orthorhombic ordered In0.8Al0.2Sb (space group F222, No. 22), point defect Mg_In (site 2 of 2), 1/12 substitution by r2SCAN -> unit-cell edge length a 6.445 Å, b lattice parameter 6.483 Å, lattice parameter c 32.40 Å, mean dopant-site bond length (CN = 4) 2.796 Å, ΔV_atom/V_atom -0.340 %
4H-zinc sulphide, point defect Ge_S (site 1 of 2), 1/16 substitution by PBEsol (remark: doubtful: the moment doesn't fit the electron count, so bands are partly filled on this k-mesh) -> total spin moment ms of the cell 0.625 Bohr magnetons, maximum atom-resolved spin moment 0.139 Bohr magnetons
rhombohedral LaRbSe2 (space group R-3m, No. 166), (11-20) face, thickness t = 4.4 Å by HSEsol (remark: doubtful: it includes the strain energy of another functional's geometry) -> γ_surf 0.48 J/m²
Ti2ZnSb3 (space group P-4m2), neutral Zn-on-Sb antisite (5-fold site), 24-atom cell, from the pure elements by r2SCAN -> E_form 1.61 eV
monoclinic ThBaK2S4 (space group P2/m, No. 10), point defect Nb_Th, 1/4 substitution by r2SCAN+rVV10 -> total spin moment ms of the cell 1 Bohr magnetons, maximum atom-resolved spin moment 0.698 Bohr magnetons
tetragonal Au2Ho (space group I4/mmm, No. 139) by PET-OMat-S (machine-learned potential) -> V/N 20.9 Å^3/atom; vs experiment: volume = 20.15 Å³/atom (diffraction)
monoclinic Ge6Si5C (space group Pm, No. 6) by GFN1-xTB (tight binding) -> mean density of states in a window of roughly ±0.4 eV centred on EF 0.110 states/eV per atom
Sc5Ti3N8 (space group R-3m), neutral Ti-on-Sc antisite (site 3 of 3), 32-atom cell, from the pure elements by BEEF-vdW (remark: doubtful: it includes the strain energy of another functional's geometry) -> E_form 0.62 eV
hexagonal ordered ScTe0.5Se0.5 (space group P-6m2, No. 187), point defect He_i^0, 36-site supercell, all Δμ = 0 relative to the elemental phases by PET-OMAD-S (machine-learned potential) -> E_form 1.82 eV
monoclinic ZrRb2Cl4Br2 (space group C2/m, No. 12) by optPBE-vdW (remark: doubtful) -> CBM effective mass 2.23 m_0
gillardite (H6Cu3NiO6Cl2), point defect Ar_i^0, 36 atoms/cell by PBEsol (remark: doubtful: the cells may be in different spin or electronic states, so their differences needn't come from the stated change) -> total spin moment ms of the cell 5.569 Bohr magnetons
Cs4RuO4 (space group I4/m), (001) surface, 8.8 Å film by HSE06 (remark: not the ground state) -> conduction band minimum below the vacuum level 1.09 eV